Simulation summary

DFT-r2SCAN predicts that fcc Ag has a crystallographic density D_x of 10.36 g/cm3, an average nearest-neighbor distance of 2.902 Å, a lattice constant a of 4.104 Å and an Ag-site bond length averaged over the 12 nearest neighbours of 2.902 Å. In the lab, it shows a density of 10.5 g/cm³ (cubic close-packed) and a = 4.087 Å (298 K).

DFT-PBEsol predicts that NbCo2Al [P4/mmm] has a density of states within about 0.2 eV of the Fermi energy of 0.736 states/eV per atom and a ⟨v_F⟩ of 3.840 10⁵ m/s.

DFT-r2SCAN predicts that ordered Na0.5Li0.5MgF3 [Amm2, No. 38] (P = 10 GPa) has a conduction-band effective mass of 0.60 m0.

PBE0@PBE predicts that ordered Sn0.4Si0.6C [Cm, No. 8] has a calculated band gap of 2.5 eV.

DFT (LDA) predicts that TaNbN2 [Pmm2] (+3% biaxial strain in the (001) plane) has a density of states within about 0.2 eV of the Fermi energy of 0.055 states/eV per atom.

LAK predicts that cubic CsPbCl3 [Pm-3m] has an atomic volume of 37 Å3/atom. Measurements on CsPbCl3 (Pm-3m) find a volume of 35.22 Å³/atom (diffraction).

DFT-r2SCAN predicts that Al1 Ga1 In1 Sb3 [Cm, No. 8] has a lowest zone-center optical phonon frequency (negative if imaginary) of 50.26 cm⁻¹.

DFT-PBE gives O2 Pb1 Se1 Zr1 [P4/mmm, No. 123] (P = 2.5 GPa) a lowest zone-center optical phonon frequency (negative if imaginary) of -145.3 cm⁻¹.

PW91 predicts that InAlO3 [R-3c] has a formation energy from the elements of -2.3 eV per atom.

PET-OMat-S (machine-learned potential) predicts that C6 Yb1 [P63/mmc, No. 194] ((0001) biaxial strain, ε = -2.25%) has an atomic volume of 10 Å3/atom.

SevenNet-l3i5 (machine-learned potential) predicts that monoclinic ZrO2 [P21/c, No. 14] has an atomic volume of 12 Å3/atom. As measured, it has a volume of 11.73 Å³/atom (298 K, diffraction).

PET-OMAD-S (machine-learned potential) gives Cu1 Ir1 [R-3m, No. 166] an atomic volume of 13 Å3/atom.

DFT-PBEsol gives CoZn2O3 [Cmc21] (spins ferromagnetic) (remark: doubtful) a density of states within about 0.4 eV of the Fermi energy of 0.326 states/eV per atom and a spin polarization around the Fermi energy of -92.39 %.

DFT-PBE gives TiV4Si3 [I4/mcm] (-1.5% biaxial strain in the (001) plane) a strain along the (001) plane normal of 1.123 %.

DFT-PBEsol predicts that Ta5NbN6 [Cm] (remark: doubtful) has a density of states within about 0.4 eV of the Fermi energy of 0.119 states/eV per atom.

MACE-MPA-0 (machine-learned potential) predicts that Hf2 Nb1 O8 Zr1 [I-42m, No. 121] has a formation energy from the elements of -3.4 eV per atom.